Simulation summary

formula; space group; experimental value; theory; remark; result
EuHCl; No. 129; -; hybrid DFT (HSE06); -; computed smallest valence-to-conduction band separation at the same k-point 2.34 eV
Zr2O3; No. 62; -; hybrid DFT (HSE06); -; "computed smallest valence-to-conduction band separation at the same k-point 0.85 eV; bandgap calculated with spin–orbit coupling (SOC) 0.67 eV"
AgClO4·H2O; No. 61; -; hybrid DFT (HSE06); -; "computed smallest valence-to-conduction band separation at the same k-point 4.96 eV; bandgap calculated with spin–orbit coupling (SOC) 4.90 eV"
Cu2K6O5; No. 12; -; hybrid DFT (HSE06); -; computed smallest valence-to-conduction band separation at the same k-point 2.81 eV
SmKP4O12; No. 15; -; hybrid DFT (HSE06); 4f levels left out; computed smallest valence-to-conduction band separation at the same k-point 7.45 eV
PuMnTlS3; No. 11; -; hybrid DFT (HSE06); -; computed smallest valence-to-conduction band separation at the same k-point 2.39 eV
UGd3O4Br4; No. 38; -; hybrid DFT (HSE06); -; computed smallest valence-to-conduction band separation at the same k-point 2.27 eV
Cr2PdO6; No. 58; -; r²SCAN+U; -; computed smallest valence-to-conduction band separation at the same k-point 0.79 eV
ScAgKCl6; No. 5; -; r²SCAN+rVV10; -; computed smallest valence-to-conduction band separation at the same k-point 0.73 eV
CrAgBr4; No. 10; -; r²SCAN+U+rVV10; -; computed smallest valence-to-conduction band separation at the same k-point 0.99 eV
Pa2AgRb2Se6; No. 12; -; hybrid DFT (HSE06); -; computed smallest valence-to-conduction band separation at the same k-point 1.11 eV
UAlBaO5; No. 15; -; hybrid DFT (HSE06); -; computed smallest valence-to-conduction band separation at the same k-point 3.97 eV
Cu2RbCs3F9; No. 164; -; hybrid DFT (HSE06); -; computed smallest valence-to-conduction band separation at the same k-point 0.90 eV
C5H13N3O5; No. 4; -; hybrid DFT (HSE06); -; "computed smallest valence-to-conduction band separation at the same k-point 5.54 eV; bandgap calculated with spin–orbit coupling (SOC) 5.54 eV"
Cs2LiRuH6; P-3m1; -; hybrid DFT (HSE06); -; computed smallest valence-to-conduction band separation at the same k-point 2.50 eV
Na2CuNiF6; P21/c; -; hybrid DFT (HSE06); -; computed smallest valence-to-conduction band separation at the same k-point 4.35 eV
RaGaAtO6; P312; -; hybrid DFT (HSE06); -; "computed smallest valence-to-conduction band separation at the same k-point 2.69 eV; bandgap calculated with spin–orbit coupling (SOC) 2.54 eV; computed Eg^dir (with SOC) 2.66 eV"
Rb2AgVBr6; C2/m; -; hybrid DFT (HSE06); -; computed smallest valence-to-conduction band separation at the same k-point 2.08 eV
Sr4Nb2O9; C2/c; -; hybrid DFT (HSE06); -; "computed smallest valence-to-conduction band separation at the same k-point 4.56 eV; bandgap calculated with spin–orbit coupling (SOC) 4.53 eV"
Cs2RuBr2F4; Fmmm; -; hybrid DFT (HSE06); -; computed smallest valence-to-conduction band separation at the same k-point 2.14 eV
Ba12Cl5F19; No. 189; -; DFT (r2SCAN); -; computed smallest valence-to-conduction band separation at the same k-point 6.56 eV
BaSb2Xe5F22; No. 69; -; hybrid DFT (HSE06); -; "computed smallest valence-to-conduction band separation at the same k-point 4.92 eV; bandgap calculated with spin–orbit coupling (SOC) 4.59 eV; computed Eg^dir (with SOC) 4.71 eV"
TlAg2SnBr8; P-1; -; hybrid DFT (HSE06); -; "computed smallest valence-to-conduction band separation at the same k-point 0.64 eV; bandgap calculated with spin–orbit coupling (SOC) 0.48 eV"
MgIr3S6O24; No. 146; -; hybrid DFT (HSE06); -; computed smallest valence-to-conduction band separation at the same k-point 0.66 eV
Sc3PtLi3O8; No. 166; -; hybrid DFT (HSE06); -; "computed smallest valence-to-conduction band separation at the same k-point 3.96 eV; bandgap calculated with spin–orbit coupling (SOC) 3.83 eV; computed Eg^dir (with SOC) 3.83 eV"
SnPtSr2O6; No. 14; -; DFT (r2SCAN); -; "computed smallest valence-to-conduction band separation at the same k-point 1.17 eV; bandgap calculated with spin–orbit coupling (SOC) 1.09 eV"
MnB2H8; No. 142; -; hybrid DFT (HSE06); -; computed smallest valence-to-conduction band separation at the same k-point 5.30 eV
SnCeAsN; No. 166; -; hybrid DFT (HSE06); -; "computed smallest valence-to-conduction band separation at the same k-point 0.72 eV; bandgap calculated with spin–orbit coupling (SOC) 0.62 eV; computed Eg^dir (with SOC) 0.69 eV"
Ba3MgMo2O9; C2; -; hybrid DFT (HSE06); -; computed smallest valence-to-conduction band separation at the same k-point 1.24 eV
MgSr2N2; No. 72; -; DFT (r2SCAN); -; computed smallest valence-to-conduction band separation at the same k-point 1.40 eV
NpLaBaO6; No. 163; -; hybrid DFT (HSE06); -; "computed smallest valence-to-conduction band separation at the same k-point 3.17 eV; bandgap calculated with spin–orbit coupling (SOC) 2.81 eV; computed Eg^dir (with SOC) 2.83 eV"
alpha-BiBr; C2/m; band gap = 0.26 eV (4.2 K, scanning tunnelling spectroscopy away from step edges); hybrid DFT (HSE06); -; "computed smallest valence-to-conduction band separation at the same k-point 1.01 eV; bandgap calculated with spin–orbit coupling (SOC) 0.00 eV"